Calculated properties

| Formula | Symmetry | System | Functional | Remark | Result | experiment |
|---|---|---|---|---|---|---|
| 211 MAX phase Nb2AlC | - | P = 6 GPa | DFT-PBE | - | a-axis lattice constant 3.083 Å; unit cell dimension c 13.80 Å; calculated density 6.572 g/cc; nearest-neighbor distance averaged over all atoms 2.337 Å; minimum first-shell coordination distance d_min of C 2.172 Å; longest center-to-vertex distance in the C coordination polyhedron 2.172 Å | Nb2AlC (MAX phase, P63/mmc) at ambient pressure: a = 3.1, c = 13.8 Å; Nb2AlC (P63/mmc) at ambient pressure: density = 6.34 g/cm³ (polycrystal) |
| platinum titanium silicide (Pt4TiSi3) | Pm | -2.4% biaxial strain parallel to (010), zero out-of-plane strain | DFT-PBEsol | - | N(E) within ~0.2 eV of EF 0.347 states/eV per atom; mean in-plane normal stress in the tension-positive convention -9.404 GPa | - |
| vanadium rhenium selenide (VReSe4) | P-6m2 | P = 3 GPa | DFT (LDA) | - | net magnetization 0.00 μB/atom | - |
| intermetallic Y8NiIn3 | P63mc | - | DFT-PBE | - | formation energy -0.40 eV per atom | - |
| intermetallic LaCu2 | P6/mmm | P = 3 GPa | PET-OMat-S (machine-learned potential) | - | mean atomic volume 19.8 Å3/atom | LaCu2 (P6/mmm) at ambient pressure: volume = 20.81 Å³/atom (diffraction) |
| ZnGeN2 | P3m1 | +1.5% biaxial strain in the (0001) plane | PET-OMat-S+D3(BJ) (machine-learned potential) | - | strain-induced change in total energy 5.485 meV atom⁻¹; mean in-plane normal stress in the tension-positive convention 4.863 GPa | - |
| sodium silver copper fluoride (NaAgCuF4) | Pc | - | SevenNet-l3i5 (machine-learned potential) | without LO-TO splitting | top zone-centre optical mode 431 cm-1 | - |
| CsAgFCl | P4/mmm | - | PET-MAD-S 1.6 (machine-learned potential) | - | C44 5.22 GPa; isotropic Poisson ratio (VRH) 0.330 | - |